First-principles data

perovskite CuKF3 [I4/mcm]
functional: MS2
atomic volume: 13.5 Å^3/atom
observed: volume 13.49 Å³/atom (diffraction)

cubic perovskite ZrCaO3
functional: BEEF-vdW
atomic volume: 14.3 Å^3/atom
observed: volume 12.99 Å³/atom (diffraction)

Ti3Na2O7 [P2_1/m]
functional: PBEsol
atomic volume: 12.0 Å^3/atom
observed: volume 12.16 Å³/atom (diffraction)

α-Zn3P2
functional: revTPSS
atomic volume: 18.0 Å^3/atom
observed: volume 18.59 Å³/atom (diffraction)